When a two-dimensional crystal of Se₂SnTe₂Ti (fixed HfSnSe₂Te₂ cell) is calculated with rev-vdW-DF2 (remark: doubtful), the WF is 5.3 eV.
When N₆Nb₄TaTi (P3m1, no. 156) is calculated with PET-OMat-S (machine-learned potential), the bulk modulus B is 260 GPa.
When As₃IZn₂ (C2/c, no. 15) is calculated with GGA-PBE, the unit cell dimension a is 8.083 Å, the unit-cell parameter b is 9.371 Å, the c-axis length is 7.812 Å, the crystallographic density Dx is 5.498 g/cm³, the nearest-neighbor distance averaged over all atoms is 2.534 Å and the β (conventional cell) is 99.93 degrees.
We ran PBE+U on Ba₅Mn₄MoO₁₅ (Cmmm, no. 65) and found that its highest spin moment of any atom is 3.810 μB.
We ran PBE+D3(BJ) on BiSbTe3 (R3m) (remark: without LO-TO splitting) and found that its maximum zone-center phonon frequency (no LO-TO splitting) is 158 cm^-1. In the lab, BiSbTe3 (alloy, R-3m) shows a highest zone-centre phonon of 155.5 cm⁻¹ (Raman).
When C₂NbSi (R3m, no. 160) is calculated with PET-OMAD-S (machine-learned potential), the average volume per atom is 12 Å³ per atom.
We ran GFN1-xTB (tight binding) on Rh (rhodium metal) and found that its average volume per atom is 14 Å³ per atom. Experimentally, it has a volume of 13.75 Å³/atom (diffraction).
When β-zirconium (external pressure of 1.5 GPa) is calculated with r²SCAN, the density of electronic states g(E) within roughly 0.2 eV on either side of the Fermi level is 1.716 states/eV per atom and the mean Fermi speed is 4.179 10⁵ m/s.
We ran DFT-LDA on Ca2ScNbO6 (P4/mmm) and found that its computed VBM–CBM gap is 1.2 eV.
When Cr₂N₂NbW (P4/nmm, no. 129) ((100)-plane biaxial strain: +1.5%, cell clamped out of plane) is calculated with MACE-MPA-0 (machine-learned potential), the elastic strain energy is 7.902 meV/atom and the average in-plane normal stress (+ tensile, − compressive) is 7.125 GPa.
We ran PET-MAD-S 1.6 (machine-learned potential) on quartz (silica) (P3₂21, no. 154) ((112̄0)-plane biaxial strain: +1.5%, cell clamped out of plane) and found that its elastic strain energy is 1.943 meV/atom and its average in-plane normal stress (+ tensile, − compressive) is 1.622 GPa.
When Mo₄Se₃Te₅ (Pm, no. 6) ((001) in-plane biaxial strain of +1%) is calculated with PBE+D3(BJ), the d_max from Te to its first coordination shell is 2.815 Å and the relative change in the (001) interplanar spacing is -1.178 %.
We ran GGA-PBEsol on GeNi₆Si (P4/mmm, no. 123) ((001) in-plane biaxial strain of -1.2%) and found that its average volume per atom is 11 Å³ per atom.
When Ni8Ge3Si5 (Pm) (-2.25% biaxial strain in the (001) plane) is calculated with GGA-PBEsol, the density of electronic states g(E) within roughly 0.4 eV on either side of the Fermi level is 0.304 states/eV per atom and the average in-plane normal stress (+ tensile, − compressive) is -6.904 GPa.
When hexagonal WC (P-6m2) is calculated with PET-OMAD-S (machine-learned potential) (remark: without LO-TO splitting), the maximum zone-center phonon frequency (no LO-TO splitting) is 637 cm^-1.
We ran r²SCAN on Cd₂MgSe₄Zn (R3m, no. 160) and found that its electron effective mass is 0.13 m0.
We ran GGA-PBEsol on wurtzite ZnO (P63mc) and found that its bulk modulus B is 146 GPa. In experiments on ZnO (P63mc), the bulk modulus is 143 GPa (hexagonal, polycrystal, 293 K).
We ran DFT-LDA on AlCu₂GaO₄ (P3̄m1, no. 164) (+1% [112̄0] uniaxial strain) and found that its electron effective mass is 0.55 m0.
We ran MACE-MPA-0 (machine-learned potential) on Na6AsPSe8 (P-4) (+0.75% biaxial strain in the (001) plane) (remark: doubtful) and found that its elastic strain energy is 0.346 meV/atom and its average in-plane normal stress (+ tensile, − compressive) is 0.286 GPa.
When Fe₄HfSc (F4̄3m, no. 216) ((110) in-plane biaxial strain of +1.5%) is calculated with GGA-PBEsol (remark: doubtful), the elastic strain energy is 5.141 meV/atom.
When La₂O₅SeTi₂ (P4/mmm, no. 123) is calculated with MACE-MPA-0 (machine-learned potential), the ΔHf is -2.9 eV atom⁻¹.
We ran HSE on C₂SiSn (P3m1, no. 156) ((0001) in-plane biaxial strain of +1.2%) and found that its computed VBM–CBM gap is 2.0 eV.
When AlCuO₆Ti₂ (R3, no. 146) ((0001) in-plane biaxial strain of -2.25%) is calculated with r²SCAN, the elastic strain energy is 14.48 meV/atom and the average in-plane normal stress (+ tensile, − compressive) is -10.77 GPa.
When Al₂IrPt (P4/mmm, no. 123) is calculated with GGA-PBE (remark: without LO-TO splitting), the maximum zone-center phonon frequency (no LO-TO splitting) is 383 cm^-1.